{"formula": "tetragonal AgAuSn", "sg": "I4mm", "xc": "HSE06 hybrid DFT", "formation energy [eV/atom]": -0.03}
{"formula": "cubic CaCu2In", "sg": "Fm-3m", "xc": "GGA-PBEsol", "lowest optical phonon at the zone centre (negative if imaginary) [cm⁻¹]": 78.20}
{"formula": "orthorhombic Zr2CoIr3In2", "sg": "C222", "case": "under biaxial strain of +3% in the (010) plane", "xc": "optB88-vdW+SOC", "density of states within about 0.2 eV of the Fermi level [states/eV per atom]": 0.483, "largest spin moment on one atom [μB]": 0.846, "largest orbital moment on one atom, in size [μB]": 0.016}
{"formula": "CsRb2BiF6", "sg": "R3", "xc": "DFT-LDA", "remark": "doubtful: it includes the strain energy of another functional's geometry", "formation energy [eV/atom]": -2.78}
{"formula": "hexagonal Sc2Ni2Te", "sg": "P-6m2", "xc": "GGA-PBEsol", "density [g/cm³]": 5.922, "mean distance to the nearest neighbour [Å]": 2.610, "lattice constant a [Å]": 3.930, "lattice constant c [Å]": 7.019, "mean distance from the Sc site to its 9 nearest neighbours [Å]": 2.837}
{"formula": "rhombohedral LiScSn2O6", "sg": "R3", "case": "+2.4% [0001] uniaxial strain", "xc": "HSE06 hybrid DFT", "mean transverse strain [%]": -0.571}
{"formula": "rhombohedral CdZn3S3Se", "sg": "R3m", "xc": "GGA-PBEsol", "remark": "doubtful", "mean electronic relative permittivity": 6.542, "long-wavelength refractive index (mean over directions)": 2.558}
{"formula": "MoSi2-type Ti2Pd", "sg": "I4/mmm", "case": "under biaxial strain of -1.5% in the (110) plane", "xc": "r2SCAN meta-GGA", "lowest optical phonon at the zone centre (negative if imaginary) [cm⁻¹]": 151.3}
{"formula": "tetragonal KRbCa2AsSb", "sg": "P4mm", "xc": "MGGAC", "mean electron effective mass [m_e]": 0.77}
{"formula": "rhombohedral InAlS3", "sg": "R3c", "xc": "r2SCAN meta-GGA", "volume [Å³/atom]": 19.5}
{"formula": "hexagonal CuSnBi", "sg": "P63mc", "case": "at 2 gigapascals", "xc": "r2SCAN meta-GGA", "density of states within about 0.2 eV of the Fermi level [states/eV per atom]": 0.386}
{"formula": "tetragonal RuSn2", "sg": "I4/mcm", "case": "under biaxial strain of +0.8% in the (100) plane", "xc": "r2SCAN meta-GGA", "volume [Å³/atom]": 19.8, "measured": "unstrained RuSn2 (I4/mcm): volume 19.37 Å³/atom (diffraction)"}
{"formula": "trigonal Ag2HfP2", "sg": "P-3m1", "xc": "BEEF-vdW", "formation energy [eV/atom]": -0.33}
{"formula": "tetragonal ScTiCo4Al2", "sg": "P4/mmm", "xc": "GGA-PBEsol", "volume [Å³/atom]": 12.3}
{"formula": "tetragonal ZnTl2SiP4", "sg": "I-42m", "xc": "HSE06 hybrid DFT", "calculated smallest direct gap [eV]": 1.246}
{"formula": "Ru3CN2", "sg": "Amm2", "xc": "r2SCAN meta-GGA", "density [g/cm³]": 8.921, "mean distance to the nearest neighbour [Å]": 1.961, "lattice constant a [Å]": 2.724, "lattice constant b [Å]": 9.698, "lattice constant c [Å]": 4.838, "mean distance from the Ru site to its first shell of neighbours [Å]": 2.108}
{"formula": "zinc-blende AlAs", "sg": "F-43m", "case": "+1% biaxial strain in the (111) plane", "xc": "DSH", "calculated smallest direct gap [eV]": 2.856, "measured": "unstrained AlAs (F-43m): smallest direct gap 3.0 eV (298 K)"}
{"formula": "tetragonal Ga2Se3 (gallium(III) selenide)", "sg": "I41md", "xc": "GGA-PBEsol", "static dielectric constant": 8.9}
{"formula": "tetragonal VZn2Ga", "sg": "P4/mmm", "xc": "vdW-DF2", "volume [Å³/atom]": 15.4}
{"formula": "cubic MgY3N", "sg": "Pm-3m", "xc": "GGA-PBEsol", "lowest optical phonon at the zone centre (negative if imaginary) [cm⁻¹]": 118.5}
{"formula": "trigonal Li2Nb2Se3Te", "sg": "P3m1", "xc": "MACE-MPA-0 (machine-learned potential)", "volume [Å³/atom]": 19.3}
{"formula": "LiLuS2", "sg": "R-3m", "xc": "r2SCAN+D4", "volume [Å³/atom]": 19.2}
{"formula": "orthorhombic Ta2W3Mo", "sg": "Amm2", "xc": "GGA-PBEsol", "formation energy [eV/atom]": -0.12}
{"formula": "triclinic Zn3HgW2O8", "sg": "P1", "case": "-1.2% [001] uniaxial strain", "xc": "rev-vdW-DF2", "calculated smallest direct gap [eV]": 1.308}